Formula  Space group  System  experiment  Functional  Remark  Result
Ge7Si3  R3m  at 0.5 GPa  -  PBE  -  hole conductivity effective mass (directional harmonic mean) 0.075 mₑ
Hf5CN4  I4/mmm, tetragonal  uniaxial strain ε = -3% along [110]  -  PBEsol  -  electronic DOS in a window of about ±0.2 eV centered on the Fermi energy 0.266 states/eV per atom
SnSi3CGe3  Pmm2, orthorhombic  -  -  PET-OMAD-S (machine-learned potential)  -  compression modulus 84 GPa
Ag2Ge2O3  R-3m, rhombohedral  at a pressure of 6 GPa  -  PBE  -  computed direct band gap 0.795 eV
PbTiO3  P4mm, tetragonal  (100) in-plane biaxial strain of +2.4%  -  LDA  -  E(ε) − E(0) 7.591 meV atom⁻¹; avg. in-plane stress (+ = tension) 4.219 GPa
Sn2Pt2S7Se  P3m1  -  -  PBE+D3(BJ)  -  formation energy from the elements -0.45 eV per atom
Hg2BeTe3  Imm2, orthorhombic  -  -  PET-OMat-S (machine-learned potential)  -  volume 31.4 Å3/atom
Sn3Ge4Si3  R3m, rhombohedral  -  -  PBEsol  -  computed E_gap 0.00 eV
Cu7Zn  P2/m, monoclinic  -  -  PBE  -  a 4.466 angstrom; b-axis length 2.602 angstrom; lattice parameter c 8.572 angstrom; mass density 8.642 g/cm^3; mean distance to the closest neighbouring atom 2.570 angstrom; ∠(a, c) of the conventional cell 100.2 °
WC-type NbN  P-6m2  -  volume 10.44 Å³/atom (diffraction)  PW91  -  volume 10.9 Å3/atom
ZnAl2O4 spinel  Fd-3m  -  -  PBE0@PBE  -  computed direct band gap 6.428 eV
Pb7S4Se3  R-3m, rhombohedral  uniaxial strain ε = -3% along [11-20]  -  HSE03  -  computed direct band gap 0.527 eV
GaTe  -  2D sheet, both in-plane lattice constants changed by +3%  -  PBEsol  -  mean distance to the closest neighbouring atom 2.571 angstrom; vertical height h between the lowest and highest atoms 4.876 angstrom; shortest Ga nearest-neighbour distance 2.443 angstrom; longest Ga–neighbour distance in the first coordination sphere 2.699 angstrom
CsK3Cl4  R-3m, rhombohedral  uniaxial strain ε = -0.8% along [11-20]  -  PBE  -  lattice parameter c 45.75 angstrom; mass density 2.320 g/cm^3; mean distance to the closest neighbouring atom 3.242 angstrom; shortest Cl nearest-neighbour distance 3.211 angstrom; longest Cl–neighbour distance in the first coordination sphere 3.462 angstrom; mean ε_trans 0.245 %
PtNi3Ge4  Pm, monoclinic  -  -  AM05  -  formation energy from the elements -0.41 eV per atom
ZrPtSe4  P-3m1, trigonal  (0001) in-plane biaxial strain of -0.8%  -  GFN1-xTB (tight binding)  doubtful: it relaxed to a cell whose proportions differ from the given one's by over 8%  volume 21.0 Å3/atom
MgCdSSe  R3m  +2.4% uniaxial strain along [0001], other dimensions held  -  PBEsol  -  E(ε) − E(0) 3.543 meV atom⁻¹; tension-positive uniaxial stress 2.030 GPa
Ag3Pt  Pm-3m, cubic  (001) in-plane biaxial strain of +1.5%  -  r2SCAN  -  ⟨vF⟩ 9.531 10⁵ m/s; E(ε) − E(0) 1.509 meV atom⁻¹; avg. in-plane stress (+ = tension) 1.203 GPa
Pd6SiGe2  P-6, hexagonal  -  -  LDA  -  electronic DOS in a window of about ±0.2 eV centered on the Fermi energy 0.231 states/eV per atom
Co2AgCu  P-6m2  -  -  LDA  -  magnetic moment 0.75 μB per atom
Tl2MnSiO5  P4/nmm, tetragonal  -  -  PBE+U  -  highest spin magnetic moment among all atomic sites 4.620 Bohr magnetons
HfSiO4  P-4m2, tetragonal  -  HfSiO4 (I41/amd): volume 10.73 Å³/atom (diffraction)  PBEsol  -  volume 9.8 Å3/atom
CoNi2Cu2  R3m, rhombohedral  -  -  MACE-MPA-0 (machine-learned potential)  -  formation energy from the elements 0.03 eV per atom
PtSSe  C2/m, monoclinic  (010) in-plane biaxial strain of +1.5%  -  PBE+D3(BJ)  doubtful  electronic DOS in a window of about ±0.2 eV centered on the Fermi energy 0.133 states/eV per atom